Simulation summary

crystal; space group; case; measured; method; remark; result
La2Ni2Ag; P4/mbm; (101) surface, 11.8 Å film; -; r2SCAN meta-GGA; -; density of electronic states g(E) within roughly 0.2 eV on either side of the Fermi level 0.731 states/eV per atom
Rb2ZrCl4Br2; C2/m; (010) surface, 10.9 Å film; -; rev-vdW-DF2; doubtful: it includes the strain energy of another functional's geometry; γ_surf 0.2 J/m^2
MgPd₂; Pnma; (001) surface, 12.2 Å slab; -; r2SCAN+SOC; doubtful; density of electronic states g(E) within roughly 0.2 eV on either side of the Fermi level 0.447 states/eV per atom
La₂ScInO₆; P2₁/c; (010) surface, 11.3 Å slab; -; DFT (PBEsol); -; calculated E_gap 2.8 eV
cobalt ditelluride; C2/m; (100) surface, 9.6 Å slab; -; MS-PBEl; -; density of electronic states g(E) within roughly 0.2 eV on either side of the Fermi level 0.609 states/eV per atom
GdTlS₂; R-3m; neutral S vacancy defect, supercell of 28 atoms; -; DD-r2SCANH; -; "calculated largest gap near E_F 1.042 eV; calculated HOMO-LUMO gap 0.823 eV; net magnetic moment of the simulation cell (spin only) 49 μB; largest local magnetic moment (spin contribution) 7.032 μB"
AgCu2PS4; Pmn21; -; -; HSE06 hybrid DFT; -; "calculated largest gap near E_F 2.491 eV; calculated HOMO-LUMO gap 2.491 eV"
Hf3Rh4Pt; P4/mmm; -; -; r2SCAN meta-GGA; -; calculated E_gap 0.0 eV
Sc2Te3; Immm; (010) surface, 8.7 Å film; -; BEEF-vdW; -; CBM depth below vacuum 4.5 eV
Ru₂CoNiAl₄; I4/mmm; (100) surface, 4.2 Å slab; -; DFT (PBEsol); -; work function φ 4.8 eV
Fe₂CoNi₄; R3m; (11-20) surface, 6.2 Å slab; -; DFT (PBEsol); -; "average nearest-neighbor distance ⟨d_NN⟩ 2.372 Å; extent of the slab's atomic coordinates along the surface normal 4.931 Å; closest atom–atom distance 2.309 Å"
W₂TiMoTe₈; P1; neutral Te-on-W antisite defect, supercell of 24 atoms; -; rVV10; -; density of electronic states g(E) within roughly 0.4 eV on either side of the Fermi level 0.654 states/eV per atom
MnB; Cmcm; Lu substituting for Mn, 25% Lu; -; r2SCAN meta-GGA; -; "density of electronic states g(E) within roughly 0.4 eV on either side of the Fermi level 0.437 states/eV per atom; spin polarization near the Fermi level -14.93 %; net magnetic moment of the simulation cell (spin only) 7.969 μB; largest local magnetic moment (spin contribution) 3.097 μB"
Li₃AlGa₂O₆; C2/m; -; -; r2SCAN meta-GGA; -; "calculated largest gap near E_F 5.404 eV; calculated HOMO-LUMO gap 5.404 eV"
CaScAu4; -; (110) film, about 10 Å thick, with Ag for the outermost Au; -; HISS; -; calculated E_gap 0.0 eV
WMo₃SSe₇; P3m1; Bi substitutional on Mo (site 1 of 3), on 1 of 12 sublattice sites; -; r2SCAN+rVV10; doubtful: it includes the strain energy of another functional's geometry; energy of substitution 5.9 eV
BaAg2BiP; P4/nmm; Au substituting for Ag (4-fold site), 1 in 16; -; HSE06 hybrid DFT; -; energy of substitution 0.1 eV
UFeSi; Pnma; -; -; HSE03; -; density of electronic states g(E) within roughly 0.4 eV on either side of the Fermi level 1.065 states/eV per atom
La2Y3PdPt; P-1; -; -; DFT (PBEsol); -; "density of electronic states g(E) within roughly 0.4 eV on either side of the Fermi level 1.143 states/eV per atom; ΔH_mix relative to La₂Y₃Pt₂ (C2/m) and La₂Y₃Pd₂ (C2/m) -0.654 meV/atom"
CaCoSi; P4/nmm; -; -; HSE06 hybrid DFT; -; density of electronic states g(E) within roughly 0.4 eV on either side of the Fermi level 0.370 states/eV per atom
ordered HgSe₀.₄Te₀.₆; I-4m2; (100) surface, 6.8 Å slab; -; r2SCAN meta-GGA; -; γ_surf 0.2 J/m^2
TlInZrBr₆; R3; -; -; TASK; -; harmonic average of the effective mass of holes over crystal directions 3.020 m_e
LaY₃Hf₃; Amm2; -; -; r2SCAN+SOC; -; density of electronic states g(E) within roughly 0.4 eV on either side of the Fermi level 1.337 states/eV per atom
B5N4As; Imm2; Zn substituting for B (next to 3 N), 1 in 25; -; PET-OMat-S (machine-learned potential); -; energy of substitution 2.9 eV
CsPSSe₂; Immm; (110) surface, 17.0 Å slab; -; r2SCAN meta-GGA; -; calculated E_g^dir 1.755 eV
Cu₈Pt₃; C2/m; -; -; r2SCAN meta-GGA; -; average distance from Pt to its 12 nearest neighbors 2.619 Å
NbRu3; I4/mmm; -; -; DFT (PBEsol); -; "density of electronic states g(E) within roughly 0.2 eV on either side of the Fermi level 1.044 states/eV per atom; average v_F 4.684 10⁵ m/s"
TaCo2Al; Fm-3m; -; ordered moment 0.75 μB (for Co); DFT-LDA; -; "density of electronic states g(E) within roughly 0.4 eV on either side of the Fermi level 0.788 states/eV per atom; spin polarization near the Fermi level -5.78 %; largest local magnetic moment (spin contribution) 0.726 μB"
BaLaPd2Ga2; P-3m1; Co substituting for Pd, 1 in 8; -; MS0; -; density of electronic states g(E) within roughly 0.4 eV on either side of the Fermi level 0.756 states/eV per atom
Ir₄CoAl₅; P4/mmm; -; -; PBEsol+SOC; -; net spin moment 0.0 Bohr magnetons per atom
ZrTi₅C₆; C2/m; (010) surface, 9.3 Å slab; -; DFT-LDA; doubtful: it includes the strain energy of another functional's geometry; γ_surf 4.1 J/m^2
RbSn₂Cl₅; I4/mcm; Ga substitutional on Sn, 25% Ga doping; -; DFT (PBEsol); -; "net magnetic moment of the simulation cell (spin only) 1 μB; largest local magnetic moment (spin contribution) 0.376 μB"